PuNi5 (P6/mmm): calculated and measured properties

Volume: measured: 13.62 Å³/atom (diffraction) | calculated: PET-OMat-S (machine-learned potential) 13.41 Å³/atom; r2SCAN 13.32 Å³/atom; LDA 12.52 Å³/atom; MACE-MPA-0 (machine-learned potential) 13.67 Å³/atom; PBEsol 12.93 Å³/atom
Lattice constant c: measured: 3.982 Å (CaZn5 type, Ni-rich); 3.98 Å (CaZn5 type, Pu-rich, X-ray diffraction); 3.97 Å (diffraction) | calculated: PBEsol 3.896 Å
Lattice constant a: measured: 4.872 Å (CaZn5 type); 4.87 Å (CaZn5 type) | calculated: PBEsol 4.804 Å
Density: measured: 10.8 g/cm³ (CaZn5 type, X-ray) | calculated: r2SCAN 11.16 g/cm³; PBEsol 11.46 g/cm³